Simulation summary

Within r²SCAN+D4, TaMoTe₄ [Pmn2₁] is found to have an enthalpy of formation of -0.37 eV per atom.

PbLa2Sb2Te3 [Cmcm] was studied in r²SCAN+rVV10, where its density ρ equals 7.32 g/cm³, its energy above the convex hull of competing phases equals 35 meV atom⁻¹, its cohesive energy equals 4.29 eV per atom and its DOS at the Fermi level equals 0.22 per eV per atom.

CaAl₂O₄ [Pnma] was studied in an estimate of Ce³⁺'s light (PBEsol ΔSCF and a learned potential's force constants, scaled to measurement), where its estimated photon energy of 5d → 4f emission from trivalent cerium equals 3.08 eV.

ThSiO₄ [I4₁/amd] was studied in DFT (r2SCAN), where its compression modulus equals 177 GPa.

The (100) surface of Sc2NiGa2 [Amm2] (no spin) was studied in DFT (r2SCAN), where its surface formation energy equals 1.39 J/m2.

Within DFT (r2SCAN), Li₇Ti₁₂CuB₃₂Cl [R3m] is found to have a Wulff-shape surface energy Σγ_hkl A_hkl/ΣA_hkl of 0.59 J/m2, a largest {hkl} Wulff area fraction of 84 %, a Wulff shape flatness of 12.06, an elongation of the equilibrium crystal shape of 1 and an equilibrium crystal shape (ECS) sphericity Ψ of 0.40.

CaBi₄O₉(010) surface [P2/c] was studied in HSE06, as a correction to r²SCAN+rVV10 (remark: edges about 1.7 eV higher on a face of like energy), where its HSE06 ionization potential equals 7.93 eV and its E_vac − E_CBM (HSE06, most stable face) equals 5.78 eV.

Within DFT (r2SCAN), Hf6MnRu5 [Immm] is found to have a magnetic moment of 0.00 μB per atom.

Ba₂PdGeSi₂ [Pmm2] was studied in r²SCAN+rVV10, where its enthalpy of formation equals -0.67 eV per atom.

Within DFT (r2SCAN), tetragonal ThAs₂(001) surface is found to have a ΔE_ads of undissociated NH₃ at the r²SCAN level of -0.93 eV.

Within hybrid DFT (HSE06), TmAgSe2 [Pnma] (remark: 4f levels left out) is found to have a computed minimum direct band gap of 2.67 eV.

tetragonal ZrH₂(213) surface was studied in DFT (r2SCAN), where its surface formation energy equals 1.58 J/m2.

Cs₂CuPdI₅(101) surface [P4/mmm] was studied in DFT (r2SCAN), where its surface formation energy equals 0.06 J/m2.

Within DFT (r2SCAN), LiCuCdGeS₄ [I4̄] is found to have a (∂Eg/∂T)_V at T ≈ 300 K (fixed cell, r²SCAN phonons) of -0.453 meV/K.

MgBeH₄ [Pnma] was studied in hybrid DFT (HSE06), where its computed bandgap equals 4.97 eV.

Within DFT (r2SCAN), Ti₂TaC₂Sb₂ [R3̄m] is found to have a V/N of 16.9 Å^3/atom.

Within r²SCAN+rVV10, Sr24RhSi7O8 [Pm] is found to have a V/N of 25.2 Å^3/atom.

Within DFT (r2SCAN), TlMgF₃ fluoroperovskite is found to have a magnetic moment of 0.00 μB per atom.

Within RPBE, NdCuZn(101) surface [Pnma] is found to have a DFT-RPBE adsorption energy E_ads of N of -0.77 eV.

Within r²SCAN+rVV10, ZnInAsTe [R3m] is found to have a density ρ of 5.64 g/cm³, an energy above the convex hull of competing phases of 10 meV atom⁻¹ and a cohesive energy of 2.91 eV per atom.

Sr₁₂Ta₇ReO₃₂ [P1] was studied in hybrid DFT (HSE06) (remark: the magnetic order is undecided), where its magnetic moment equals 0.04 μB per atom.

Within G0W0 from r²SCAN, Cs₃Al₂H₃F₆ [R3̄c] is found to have a computed QP gap at the G0W0 level of 8.74 eV.

NaSn₂Sb₂ [R3̄m] was studied in DFT (r2SCAN), where its density ρ equals 5.41 g/cm³, its energy above the convex hull of competing phases equals 14 meV atom⁻¹, its cohesive energy equals 2.73 eV per atom and its DOS at the Fermi level equals 0.45 per eV per atom.

Within DFT (r2SCAN), Ca₃Zn₃Te₂O₁₂ garnet is found to have a magnetic moment of 0.00 μB per atom.